{"compound": "Na2CaSiSe4", "space_group": "I-42m", "method": "HSE12s", "calculated minimum direct band gap [eV]": 3.472}
{"compound": "Al4CO4", "space_group": "#36", "system": "+1.5% uniaxial strain along [001]", "method": "r2SCAN meta-GGA", "calculated minimum direct band gap [eV]": 4.440}
{"compound": "C14H14I6Sn", "space_group": "#9", "system": "at 3 GPa", "method": "r2SCAN+rVV10", "calculated minimum direct band gap [eV]": 0.696}
{"compound": "GeSe2", "space_group": "#122", "system": "+0.8% biaxial strain in the (001) plane", "method": "DFT (PBEsol)", "calculated minimum direct band gap [eV]": 1.622, "experiment": "unstrained GeSe2 (P21/c): band gap = 2.74 eV (at an unstated temperature)"}
{"compound": "Ge3Si", "space_group": "P21/m", "system": "+2% biaxial strain in the (001) plane", "method": "MS2", "calculated minimum direct band gap [eV]": 0.290}
{"compound": "Ti3Ge2SiN8", "space_group": "#160", "method": "HSE06 hybrid DFT", "calculated minimum direct band gap [eV]": 0.607}
{"compound": "PbSn3O8", "space_group": "#6", "system": "-2% biaxial strain in the (001) plane", "method": "DFT (PBEsol)", "calculated minimum direct band gap [eV]": 0.809}
{"compound": "Sn3Mg3Se2Te4", "space_group": "#12", "system": "+3% uniaxial strain along [001]", "method": "B3LYP", "calculated minimum direct band gap [eV]": 1.351}
{"compound": "MgPb2ZnTe4", "space_group": "R3m", "method": "HSE06 hybrid DFT", "calculated minimum direct band gap [eV]": 1.090}
{"compound": "Mg7S2Se2Te3", "space_group": "#160", "system": "-0.75% biaxial strain in the (11-20) plane", "method": "DFT (PBEsol)", "calculated minimum direct band gap [eV]": 1.368}
{"compound": "ordered Ge0.9Si0.1", "space_group": "#82", "method": "GFN1-xTB (tight binding)", "calculated minimum direct band gap [eV]": 0.153}
{"compound": "Nb2La2BaO9", "space_group": "#139", "system": "+0.5% uniaxial strain along [100]", "method": "DFT (PBEsol)", "calculated minimum direct band gap [eV]": 1.652}